Computed values

When L12 Ni3Fe (space group Pm-3m) is calculated with DFT-PBE, the elastic constant C44 is 135.2 GPa, the largest spin moment on one atom is 2.909 μB, the Poisson's ratio (Hill average) is 0.286, the longitudinal speed of sound in a polycrystal is 6.165 km/s, the transverse speed of sound in a polycrystal is 3.376 km/s and the elastic Debye temperature is 502.0 K. In experiments on it, the C44 is 124 GPa (298 K) and the ordered moment is 2.97 μB (for Fe, neutron diffraction). In experiments on Ni3Fe (phase not stated), the Debye temperature is 400 K (calorimetric, approximate value, specific heat). When the (0001) surface of Mn3Ga (space group P63/mmc) (4.0 Å film) is calculated with DFT (LDA), the surface energy is 2.09 J/m². When InTaS2Se2 (space group P21/c) is calculated with revPBE (remark: doubtful: the average over energy may be far from the value at the Fermi level itself, and can even change the other way), the density of states within about 0.4 eV of the Fermi level is 0.326 states/eV per atom. When O_{N} (next to 3 Hf and 3 Zr) in Hf2Zr2CN3 (space group R3m) (16.7% O) is calculated with DFT (r2SCAN), the density of states within about 0.4 eV of the Fermi level is 0.298 states/eV per atom. When a sheet of Ga3Se2S is calculated with DFT (r2SCAN), the calculated band gap is 2.41 eV. We ran DFT-PBEsol on Ni_{Sn} in cubic barium tin oxide (space group Pm-3m) (1 in 7) and found that its substitution energy is 4.51 eV. We ran r2SCAN+SOC on TaNbSi2C4 (space group P3m1) and found that its density of states within about 0.4 eV of the Fermi level is 0.348 states/eV per atom. When neutral Cl_{i} in Mg3FCl5 (space group P3m1) (36-atom cell) is calculated with DFT (LDA), the net spin moment of the cell is 1 μB and the largest spin moment on one atom is 0.488 μB. When W_{Hf} in m-hafnium dioxide (1 in 8) is calculated with DFT-PBE, the lattice constant a is 5.153 Å, the lattice constant b is 5.194 Å, the lattice constant c is 5.332 Å, the mean distance from the doped site to its 7 nearest neighbours is 2.122 Å and the change in volume per atom is -1.036 %. We ran hybrid DFT (HSE06) on a (010) slab of SiGe (space group Amm2) (9.9 Å film, hydrogen-capped) and found that its calculated smallest direct gap is 1.667 eV. When Al_{Cd} in Ni2CdO4 (space group I41/a) (1 in 4) is calculated with hybrid DFT (HSE06), the net spin moment of the cell is 9 μB and the largest spin moment on one atom is 1.170 μB. When a (110) film of BaTe (about 10 Å thick) is calculated with DFT-PBEsol, the electron affinity is 2.58 eV. We ran DFT-PBEsol on NbSi2C3 (space group P3m1) and found that its lattice constant a is 3.149 Å, its lattice constant c is 8.058 Å, its density is 4.441 g/cm³, its mean distance to the nearest neighbour is 1.927 Å and its shortest distance between two atoms is 1.902 Å. When YSc2InN4 (space group I-4m2) is calculated with PET-OMAD-S (machine-learned potential), the volume is 12.3 Å³ per atom. When neutral V_{Mg} (10-fold site) in Mg4AlSb (space group R-3m) (24-atom cell, from the pure elements) is calculated with BLYP (remark: doubtful), the defect formation energy is 0.73 eV. We ran PBE+D3(BJ) on Pb substituting for Ga in chalcopyrite AgGaSe2 (space group I-42d) (25% Pb) and found that its calculated gap between filled and empty levels is 0.000 eV. We ran DFT (r2SCAN) on Al_{Au} in CoAuCuIn (space group F-43m) (25% Al) (remark: doubtful) and found that its spin polarisation near the Fermi level is -42.43 % and its largest spin moment on one atom is 1.436 μB. When neutral V_{Ga} in gallium(III) antimonide (32-atom cell) is calculated with PBE+D3, the calculated gap between filled and empty levels is 0.000 eV. We ran DFT-PBEsol on a neutral O interstitial in KLiTa2O6 (space group R3) (30-atom cell, from the pure elements) and found that its defect formation energy is 0.91 eV. When BaSrTiSnO6 (space group I-4) is calculated with DFT (r2SCAN) (remark: doubtful: the cell and its end members may not have kept one structure), the energy of mixing from Sr2TiSnO6 and Ba2TiSnO6 in the I4/m structure is 9.905 meV/atom. We ran DFT-PBEsol on tellurium(IV) oxide (space group P212121) and found that its lattice constant a is 4.259 Å, its lattice constant b is 4.932 Å, its lattice constant c is 8.533 Å, its density is 5.915 g/cm³, its mean distance to the nearest neighbour is 1.901 Å and its shortest distance between two atoms is 1.876 Å. In experiments on it, a = 4.343 Å (single crystal, 296 K, single-crystal X-ray diffraction, on the paper's own axes). In experiments on TeO2 (tetragonal, P41212), the density is 5.99 g/cm³ (298 K, X-ray density). When a (110) slab of alpha-tin(II) sulfide (space group Pnma) (5.7 Å film) is calculated with DFT-PBE, the surface energy is 0.37 J/m². We ran DFT-PBE on Ba2TiNbO6 (space group P4/mmm) and found that its density of states within about 0.4 eV of the Fermi level is 0.217 states/eV per atom. When Ga substituting for Sn (site 1 of 2) in Sn2WMoS8 (space group Pmm2) (1 in 4) is calculated with rVV10, the substitution energy is -0.01 eV. When Nb_{Ta} in tantalum diarsenide (space group C2/m) (25% Nb) is calculated with revPBE, the calculated gap between filled and empty levels is 0.000 eV. When a (110) slab of B3 aluminium phosphide (9.7 Å film) is calculated with DFT (r2SCAN) (remark: doubtful: it includes the strain energy of another functional's geometry), the surface energy is 1.05 J/m². We ran DFT-PBE on the (10-10) surface of TaN (space group P-62m) (10.6 Å film) and found that its work function is 3.83 eV. When TaN (phase not stated) is measured, the work function is 4.3 eV (film, approximate, gate metal). We ran PET-OMat-S (machine-learned potential) on Hf4ZnSn (space group C2/m) and found that its lowest optical phonon at the zone centre (negative if imaginary) is 69.71 cm⁻¹. When Ge_{Al} (site 2 of 2) in Ru2Ir2CuAl3 (space group I-4m2) (16.7% Ge) is calculated with DFT-PBEsol (remark: doubtful), the density of states within about 0.4 eV of the Fermi level is 0.665 states/eV per atom. When Co_{Si} (site 8 of 8) in SnSi4 (space group R3m) (1 in 32) is calculated with DFT-PBEsol, the lattice constant a is 3.974 Å, the lattice constant c is 48.88 Å, the mean distance from the doped site to its 4 nearest neighbours is 2.201 Å and the change in volume per atom is -1.550 %. When a (100) slab of SrNi2Ge2 (space group I4/mmm) (8.4 Å film) is calculated with PET-OMat-S (machine-learned potential), the surface energy is 0.92 J/m². When the (110) surface of MgZn4O5 (space group I4/mmm) (6.4 Å film) is calculated with rigid-ion Morse (force field), the surface energy is 1.03 J/m².